Computed values

* TiO2 (anatase, 8 f.u.) with Ti partially replaced by 1 In and 1 Sb, most stable configuration found, fully relaxed cell, P1 symmetry, ideal anatase axes with a ≤ b: r2SCAN+rVV10 (remark: not checked against measurements) lattice parameter a 3.813 Å, b-axis lattice constant 3.826 Å, c 9.832 Å, V/Z 35.86 Å3, maximum deviation from 90° of the angles between lattice vectors 0.1 deg
* layered hexagonal (held flat) GaN with B on 16.7% of the cation sites, stress-free, one quasi-random Ga40B8N48 cell: r2SCAN+rVV10 (remark: not checked against measurements) lattice parameter a 3.121 Å, lattice parameter c 5.159 Å
* Pca2₁ HfO2 with 3.12% Mg on cation sites, compensated by vacancies on 1.56% of O sites, (001) film, εxx = εyy = +3%, single SQS cell (Hf31MgO63): r2SCAN+rVV10 (remark: not checked against measurements) lattice parameter a 5.379 Å, b lattice parameter 5.166 Å, lattice parameter c 4.978 Å
* GaN:Zn,Si (12.5 and 12.5 cat%, respectively), layered hexagonal structure with the layers fixed flat, zero stress, one Ga36Zn6Si6N48 special quasirandom structure (SQS): DFT-PBEsol (remark: not checked against measurements) lattice parameter a 3.292 Å, lattice parameter c 4.650 Å
* perovskite (SrHfO3)_8 cell with Al occupying 1 and Nb occupying 1 of the Hf positions, lowest-energy config. found, stress = 0, SG P-1, pseudocubic a ≤ b ≤ c: DFT-PBEsol (remark: not checked against measurements) lattice parameter a 4.024 Å, b-axis lattice constant 4.025 Å, c 4.034 Å, V/Z 65.35 Å3, mean bridging-anion bond angle between neighbouring octahedra 161.2 deg, maximum deviation from 90° of the angles between lattice vectors 0.1 deg
* polar orthorhombic (Pca21) Hf0.5Zr0.5O2 with Y on 3.12% of the cation sites, Ga on 3.12% of the cation sites and compensating vacancies on 1.56% of the O sites, stress-free, one quasi-random Hf15Zr15YGaO63 cell: DFT (LDA) (remark: not checked against measurements) lattice parameter a 5.189 Å, b lattice parameter 5.004 Å, lattice parameter c 5.027 Å
* ferroelectric orthorhombic (Pca2_1) Hf0.75Zr0.25O2 with 1.56% uncompensated oxygen vacancies (per O site), zero stress, one Hf24Zr8O63 special quasirandom structure (SQS): DFT-PBEsol (remark: not checked against measurements) lattice parameter a 5.235 Å, b lattice parameter 5.026 Å, lattice parameter c 5.040 Å
* zinc blende GaN doped with 41.7% Y on the cation sites, zero stress, one Ga28Y20N48 special quasirandom structure (SQS): DFT (LDA) (remark: not checked against measurements) lattice parameter a 4.751 Å
* Pca2₁ ZrO2 with 6.25% Ga on cation sites, compensated by vacancies on 1.56% of O sites, (001) film, εxx = εyy = 0%, single SQS cell (Zr30Ga2O63): DFT-PBEsol (remark: not checked against measurements) lattice parameter a 5.247 Å, b lattice parameter 5.041 Å, lattice parameter c 5.067 Å
* TiNi2Cu in Pmmn, no. 59, with lattice parameters ordered a < b: DFT-r2SCAN lattice parameter a 4.190 Å, b lattice parameter 5.1359 Å, c 4.3838 Å [expt.: a = 5.067, b = 4.216, c = 4.495 Å (on the paper's own axes)]
* HfAu in P4/nmm, no. 129: RPBE lattice parameter a 3.538 Å, c 6.432 Å [expt.: a = 3.46 Å (TiCu type (B11))]
* the 180° domain wall on (10-10) in wurtzite Al0.917In0.083N, the zigzag inversion boundary IDB*, one random arrangement of 216 sites: r2SCAN+rVV10 single-domain lattice constant a 3.137 Å, single-domain lattice constant c 5.041 Å
* Pt5TlSi in P4/mmm: DFT-r2SCAN lattice parameter a 3.970 Å, c 7.220 Å
* wurtzite AlN with Zn on 8.33% of the cation sites and Si on 8.33% of the cation sites, (0001) film at +3% biaxial strain, one quasi-random Al40Zn4Si4N48 cell: DFT-r2SCAN (remark: not checked against measurements) lattice parameter a 3.198 Å, lattice parameter c 4.906 Å
* rock salt AlN with Ca on 33.3% of the cation sites and Ta on 16.7% of the cation sites, stress-free, one quasi-random Al24Ca16Ta8N48 cell: DFT-r2SCAN (remark: not checked against measurements) lattice parameter a 4.501 Å
* V2GaC MAX phase: DFT-PBEsol lattice parameter a 2.9003 Å, c 12.7235 Å [expt.: a = 2.93, c = 12.84 Å (MAX phase)]
* rock-salt MgO with 4 Be for Mg in 16 formula units, one quasi-random cell, (111) film at +2% biaxial strain, space group P1, pseudocubic axes a ≤ b ≤ c: DFT-PBEsol (remark: not checked against measurements; for one orientation of the dopants) lattice parameter a 4.210 Å, b-axis lattice constant 4.221 Å, c 4.241 Å, V/Z 18.81 Å3, maximum deviation from 90° of the angles between lattice vectors 2.5 deg
* AlN in the flat-layer P6_3/mmc-type hexagonal structure (planarity imposed), 8.33% of cation sites occupied by Lu, pinned to the wurtzite polymorph's (0001) surface mesh, biaxial in-plane strain of -3%, cation disorder from a single Al44Lu4N48 SQS: DFT-PBEsol (remark: not checked against measurements) lattice parameter a 3.070 Å, lattice parameter c 4.669 Å
* Pca2₁ ZrO2 with 9.38% Ba on cation sites, compensated by vacancies on 4.69% of O sites, zero stress, one Zr29Ba3O61 special quasirandom structure (SQS): r2SCAN+rVV10 (remark: not checked against measurements; the polar phase is strongly distorted) lattice parameter a 5.293 Å, b lattice parameter 5.123 Å, lattice parameter c 5.183 Å
* HfO2:Ti (Pca2₁, Ti on 12.5% of cation sites), (001) film, εxx = εyy = +2%, single SQS cell (Hf28Ti4O64): DFT-PBEsol (remark: not checked against measurements) lattice parameter a 5.312 Å, b lattice parameter 5.077 Å, lattice parameter c 4.973 Å
* AlN in the flat-layer P6_3/mmc-type hexagonal structure (planarity imposed), 16.7% of cation sites occupied by Nd, zero stress, one Al40Nd8N48 special quasirandom structure (SQS): DFT-PBEsol (remark: not checked against measurements) lattice parameter a 3.440 Å, lattice parameter c 4.434 Å
* polar orthorhombic (Pca21) Hf0.5Zr0.5O2 with La on 6.25% of the cation sites and F on 3.12% of the anion sites, stress-free, one quasi-random Hf15Zr15La2O62F2 cell: r2SCAN+rVV10 (remark: not checked against measurements) lattice parameter a 5.289 Å, b lattice parameter 5.084 Å, lattice parameter c 5.110 Å
* anatase-phase TiO2 in which germanium replaces 1 of the titanium atoms in 16 formula units, space group P-4m2, zero stress, ideal anatase axes with a ≤ b: r2SCAN+rVV10 (remark: not checked against measurements) lattice parameter a 3.766 Å, b-axis lattice constant 3.766 Å, c 9.533 Å, V/Z 33.80 Å3
* polar orthorhombic (Pca21) ZrO2 with N on 1.56% of the anion sites and F on 1.56% of the anion sites, relaxed lattice, Zr32O62NF simulation cell: DFT-HSE06 (remark: not checked against measurements) lattice parameter a 5.269 Å, b lattice parameter 5.061 Å, lattice parameter c 5.091 Å